Computed values

| Crystal | Space group | System | Method | Remark | Result | experimental value |
|---|---|---|---|---|---|---|
| Ag3BiTe4 | P2/m, monoclinic | - | r²SCAN+rVV10 | - | volume 28.8 Å³ per atom | - |
| FeCo2 | I4/mmm | (110) surface | r2SCAN meta-GGA | - | E_vac − E_F 4.86 eV | - |
| Ag8Zn4Sc3MoF28 | Pm, monoclinic | - | r2SCAN meta-GGA | - | G 22 GPa; Young's modulus 59 GPa | - |
| Cu2InBSe4 | I-4 | - | an optimally tuned hybrid with spin-orbit coupling | - | calculated electronic band gap 1.95 eV | - |
| V6IrSi | Pm-3, cubic | (110) facet | r2SCAN meta-GGA | - | specific surface energy 3.08 J m⁻² | - |
| Ba2Pb(AsO4)2 | R-3m, rhombohedral | (10-11) facet | r2SCAN meta-GGA | - | ionization energy 5.19 eV | - |
| rock-salt BaTe | Fm-3m | - | r2SCAN meta-GGA | - | net spin moment 0.00 μB/atom | - |
| Zn2GaO2N | Cmc2_1, orthorhombic | - | HSE06 hybrid DFT | - | volume 11.7 Å³ per atom | - |
| B2 PdAl | Pm-3m, cubic | - | DFT (PBEsol) | - | G 57 GPa; Young's modulus 154 GPa | - |
| Lu2TiO5 | Ama2, orthorhombic | - | HSE06 hybrid DFT | - | net spin moment 0.00 μB/atom | - |
| Pr3SbO7 | Cmcm | - | HSE06 hybrid DFT | without spin-orbit coupling | minimum direct CB1–CB2 splitting near the CBM (HSE06, up to 5 eV) 1.15 eV | - |
| Cr2Nb3O12 | P2_12_12, orthorhombic | - | r2SCAN meta-GGA | - | volume 15.7 Å³ per atom | - |
| zinc-blende BeSe | F-43m | - | r²SCAN+rVV10 | - | net spin moment 0.00 μB/atom | - |
| Zr2Pt | I4/mcm | (321) surface | r2SCAN meta-GGA | - | specific surface energy 1.97 J m⁻² | - |
| Ta6Mo5Os | Immm, orthorhombic | - | r²SCAN+rVV10 | - | net spin moment 0.00 μB/atom | - |
| CrAs | P6_3/mmc, hexagonal | (20-23) facet | r2SCAN meta-GGA | - | E_vac − E_F 4.74 eV | - |
| NdNi4Cu | Cmmm, orthorhombic | - | r2SCAN meta-GGA | - | bulk modulus B 146 GPa | - |
| Nb4W5 | I4/mmm | - | r2SCAN meta-GGA | - | G 92 GPa; Young's modulus 247 GPa | - |
| Ag2InGaTe4 | I-4, tetragonal | - | HSE06+D3 | - | volume 30.8 Å³ per atom | - |
| SrLaGaO4 | P2_12_12_1, orthorhombic | - | HSE06 hybrid DFT | - | calculated direct band gap 5.42 eV; calculated band gap in the presence of spin-orbit coupling 5.40 eV; volumetric mass density 5.76 g cm⁻³; decomposition energy (negative if stable) 16 meV per atom | SrLaGaO4 (K2NiF4 type, I4/mmm): density = 6.388 g/cm³ |
| GeSb2Te4 | R3m | scheme: MBD-FI, parts: layers | HSE06+TS (on r²SCAN+rVV10's structures) | - | interlayer binding energy at the HSE06+TS level 19.0 meV/Å² | - |
| Lu2Si2O7 | P4_32_12, tetragonal | - | DD-r²SCANH with spin-orbit coupling | - | DD-r2SCANH minimum direct gap minus fundamental gap 0.12 eV | - |
| Ba2Cu3VS6 | C2/c, monoclinic | copper-site nickel | r²SCAN, against HSE06's band edges | - | donor ionization energy ΔE_D from the conduction band edge 0.97 eV; depth of the deepest CTL from the closest band edge 0.59 eV; acceptor level above the VBM 1.41 eV; classical capture barrier 0.54 eV; acceptor-related photoluminescence band maximum ħω_max 0.73 eV | - |
| Mo4Cr3 | I4/mmm, tetragonal | - | r2SCAN meta-GGA | - | maximum local moment m_max 2.21 μ_B; magnetic polarization J 0.00 T; absolute DOS spin polarization at E_F 0.00 %; FM stabilisation energy against the most favourable competing order -140 meV per magnetic atom | - |
| SrInBi2 | P4/mmm, tetragonal | (212) facet | r²SCAN+rVV10 | - | specific surface energy 0.56 J m⁻² | - |
| ScIn3Al8Sb12 | P1, triclinic | - | HSEsol | - | net spin moment 0.00 μB/atom | - |
| Cu2HgSiTe3S | Cm, monoclinic | fluorine interstitial defect | r²SCAN+rVV10, against HSE06's band edges | - | donor ionization energy ΔE_D from the conduction band edge 0.56 eV; acceptor level above the VBM 0.23 eV; depth of the deepest CTL from the closest band edge 0.23 eV | - |
| PbGe7 | P-43m, cubic | (311) facet | DFT-LDA | - | specific surface energy 0.85 J m⁻² | - |
| Mn2VO3(PO4) | Cm | neutral O vacancy, O-rich | r²SCAN+U | - | energy of formation 4.54 eV | - |
| ordered Mg0.4Cd0.6Se | Cmc2_1, orthorhombic | neutral selenium vacancy, selenium-rich environment | r²SCAN+rVV10 | - | energy of formation 2.96 eV | - |
| Nd2Te5 | Cmcm | - | r²SCAN+D4 | - | volume 31.3 Å³ per atom | volume = 30.62 Å³/atom (diffraction) |
| Au2SnSe3 | Cc | (021) surface | r²SCAN+rVV10 | may be polar | specific surface energy 0.38 J m⁻² | - |